[PET-MAD-S 1.6 (machine-learned potential)] HfZnN2 (I-42d, tetragonal): volume per atom = 13.3 A^3/atom
[DFT (PBEsol)] AgCaGe (P6_3/mmc, hexagonal): volume per atom = 21.0 A^3/atom
[HSE06 hybrid DFT] AgSe (C2/m, monoclinic) (remark: doubtful: it relaxed to a cell whose proportions differ from the given one's by over 8%): volume per atom = 23.4 A^3/atom
[rVV10] AuF2 (Cmce), +1% uniaxial strain along [001]: volume per atom = 15.8 A^3/atom
[DFT (PBEsol)] barium peroxide (BaO2) (I4_1/amd, tetragonal): volume per atom = 23.8 A^3/atom [experimental value: BaO2 (I4/mmm): volume 16.52 Å³/atom (diffraction)]
[HSE06 hybrid DFT] Nb2TaIr (P42/mmc): volume per atom = 16.9 A^3/atom
[AM05] TiZrC2 (Pmmn, orthorhombic): volume per atom = 11.3 A^3/atom
[optPBE-vdW] Sc2ZnCdSn2 (Amm2): volume per atom = 21.8 A^3/atom